formula & symmetry & experiment & method & remark & incompressibility [GPa] \\
\hline
hexagonal YZn$_2$ & P$\bar{6}$2m, hexagonal & - & PBEsol & - & 75 \\
monoclinic MgCd$_2$STe$_2$ & C2, monoclinic & - & r2SCAN & doubtful & 50 \\
tetragonal NbVRu$_2$ & P4/mmm, tetragonal & - & PBEsol & - & 261 \\
trigonal YIn$_2$GaN$_4$ & P3m1, trigonal & - & PET-MAD-S 1.6 (machine-learned potential) & - & 135 \\
tetragonal SrBaSi & P4$_2$/mmc, tetragonal & - & PBEsol & - & 25 \\
MgBeSn2As4 & I-4 & - & PET-OMAD-S (machine-learned potential) & - & 55 \\
AlN & P42/mnm & AlN (wurtzite, P63mc): bulk modulus = 207.9 GPa & PBEsol & - & 190 \\
hexagonal HfTiAg$_4$Al$_2$ & P$\bar{6}$m2, hexagonal & - & PET-OMat-S (machine-learned potential) & - & 109 \\